Computed values

RbAuSe [#63], +1.5% (001) biaxial strain by DFT (PBEsol) => mean electronic relative permittivity 4.800, long-wavelength refractive index (mean over directions) 2.191
TaMoS2Se2 [#156], +3% biaxial strain parallel to (0001), zero out-of-plane strain by optB88-vdW => calculated band gap 0.00 eV
face-centered cubic platinum by GFN1-xTB (tight binding) => volume 17.3 Å³/atom; vs observed: volume = 15.08 Å³/atom (diffraction)
ordered Mg0.25Zn0.75O [#160], +2% [1-100] uniaxial strain by PET-OMat-S (machine-learned potential) => volume 12.4 Å³/atom